According to GGA-PBE, a Cd substitutional on In in L21 ScCu₂In (1-in-8 replacement) (remark: doubtful) has a substitution energy of 0.5 eV.
At the GGA-PBEsol level, a (110)-oriented tetragonal ordered In₀.₅Ga₀.₅Se surface (No. 123) (d_slab = 8.5 Å) (remark: doubtful: the k-mesh, or the interpolation on it, may be too coarse) shows a work function of 4.5 eV.
At the GGA-PBE level, a (001) slab of Ge1 Hf1 V1 (thickness t ≈ 7 Å (ordered-cell indices)) shows a density of states within about 0.2 eV of the Fermi level of 0.758 states/eV per atom.
According to r2SCAN+rVV10+SOC, a two-dimensional crystal of trigonal Hf1 Se6 Sn1 Zr1 (No. 149) (1L) (remark: doubtful: it includes the strain energy of another functional's geometry) has a formation energy of -1.1 eV/atom.
According to GGA-PBEsol, a (0001) slab of MgTiO₃ (magnesium titanium trioxide) (roughly 9 angstroms thick) has a computed smallest direct gap of 3.675 eV.
According to r²SCAN, a neutral vacant Sn site in zinc-blende Sn₀.₅Ge₀.₅ (32-atom supercell, Sn-rich conditions) has a formation energy of 3.1 eV.
At the r2SCAN+rVV10 level, a N substitutional on O (site 3 of 3) in orthorhombic CrO₃ (chromic anhydride) (No. 40) (1-in-24 replacement) (remark: doubtful) shows a substitution energy of 4.4 eV.
According to GGA-PBEsol, Sc3B2Al3N8 (Pm) has an electron effective mass of 0.46 m_e.
At the AM05 level, cubic Ag4 Bi1 Li8 Sb3 (No. 215) (remark: doubtful: it includes the strain energy of another functional's geometry) shows a formation energy of -0.4 eV/atom.
At the GGA-PBE level, a (0001)-oriented hexagonal K1 Mo3 S3 surface (No. 176) (d_slab = 6.6 Å) shows a computed band gap of 0.0 eV.
At the r²SCAN level, a (100)-oriented orthorhombic Mo1 Ta1 surface (No. 65) (d_slab = 9.6 Å) shows a work function of 3.8 eV.
According to LDA, a Br substitutional on Se (site 1 of 4) in trigonal ordered W₀.₅Mo₀.₅Se₂ (No. 164) (1-in-24 replacement) (remark: doubtful) has a net spin moment of the cell of 0.000 μB and a largest spin moment on one atom of 0.000 μB.
According to GGA-PBE, a sheet of GeS has an electron affinity of 3.1 eV.
Measurements on TiO2 (phase not stated) find an ionisation energy of 7.3 eV. At the GGA-PBEsol level, a (010)-oriented brookite titanium(IV) oxide surface (d_slab = 13.8 Å) shows an ionization potential of 7.8 eV.
In experiments on SnS2 (P-3m1), the ionisation energy is 6.44 eV (single crystal, 300 K, slight surface contamination, possible band bending, XPS). At the revPBE+D3(BJ) level, a two-dimensional crystal of 2H-stannic sulfide (2-layer-thick film) shows an ionization potential of 6.6 eV.
According to LDA, a (110)-oriented B2 PtAl surface (No. 221) (d_slab = 6.6 Å) (remark: doubtful: it includes the strain energy of another functional's geometry) has a surface energy of 1.3 J/m2.
At the PET-OMat-S (machine-learned potential) level, GdFe2Sb2 (I4/mmm) (remark: doubtful: it relaxed to a cell whose proportions differ from the given one's by over 8%) shows a volume of 21 Å³/atom.
According to GGA-PBEsol, rhombohedral Nb3 O6 Sr1 (No. 160) has a density of states within about 0.4 eV of the Fermi level of 0.438 states/eV per atom.
According to GGA-PBEsol, a (100)-oriented orthorhombic Al1 Ga2 N1 P2 surface (No. 44) (d_slab = 7.2 Å) has an electron affinity of 4.6 eV.
At the GGA-PBEsol level, a Zn substitutional on Al (site 1 of 4) in monoclinic Al4 Na1 Zr1 (No. 6) (1-in-16 replacement) shows a lattice constant a of 5.097 Å, a lattice constant b of 2.975 Å, a lattice constant c of 7.711 Å, a mean distance from the doped site to its 12 nearest neighbours of 2.986 Å and a change in volume per atom of -0.545 %.
Experiment gives ZrO2 (phase not stated) a mean surface energy of 0.6 J/m². According to r²SCAN, a (100)-oriented ferroelectric orthorhombic zirconium(IV) oxide surface (d_slab = 5.3 Å) (remark: doubtful: the cells may differ in a second way, such as a distortion that only some of them made, so their differences needn't come from the stated change) has a surface energy of 1.3 J/m2.
According to LDA, NaLiTa2O6 (R3) has an electron effective mass of 2.40 m_e.
According to r2SCAN+rVV10, a Pb substitutional on Sb (site 1 of 2) in hexagonal GST147 (1-in-16 replacement) has a substitution energy of -0.5 eV.
When BiSI (Pnma) is measured, the ionisation energy is 6.1 eV (approximate; BiOI contamination observed on sample surface). According to HSE06@PBE, the (010) facet of demicheleite-(I) (bismuth thioiodide) (No. 62) (d_slab = 8.3 Å) has an ionization potential of 6.6 eV.
At the MACE-MPA-0 (machine-learned potential) level, tetragonal Hf1 N3 Nb1 Ti1 (No. 107) shows an elastic constant C44 of 74.07 GPa, a Poisson's ratio (Hill average) of 0.321, a longitudinal speed of sound in a polycrystal of 6.726 km/s, a transverse speed of sound in a polycrystal of 3.456 km/s and an elastic Debye temperature of 520.0 K.
According to PET-OMat-S+D3(BJ) (machine-learned potential), the (11-20) surface of Al2NP (R3m) (5.2 Å film) has a surface energy of 1.1 J/m2.
At the GGA-PBEsol level, a (111)-oriented L12 NiAu₃ surface (d_slab = 6.8 Å) shows a work function of 5.4 eV.
At the GGA-PBE level, a neutral Ge vacancy in GeSi3O8 (P2/m) (72-atom cell) shows a mean outward shift of the defect site's first shell of neighbours of 0.044 Å and a largest shift of a host atom of 0.184 Å.
At the LDA level, a Pb substitutional on Bi (site 1 of 2) in rhombohedral Bi2 Fe1 O6 Sc1 (No. 146) (1-in-6 replacement) shows a net spin moment of the cell of 14 μB and a largest spin moment on one atom of 4.085 μB.
At the PBE+D3(BJ) level, a Cd substitutional on In in hexagonal Ga1 In1 S1 Se1 (No. 187) (1-in-8 replacement) shows a lattice constant a of 3.802 Å, a lattice constant c of 15.99 Å, a mean distance from the doped site to its 4 nearest neighbours of 2.656 Å and a change in volume per atom of -1.169 %.
As measured, LaP (Fm-3m) has a volume of 27.18 Å³/atom (diffraction). According to GGA-PBE, rock-salt LaP (Fm-3m) has a volume of 28 Å³/atom.
At the GGA-PBE level, a (100)-oriented tetragonal Co1 Fe2 Ni1 surface (No. 119) (d_slab = 3.5 Å) shows a mean distance to the nearest neighbour of 2.362 Å, a distance between the film's outermost nuclei of 1.921 Å and a shortest distance between two atoms of 2.348 Å.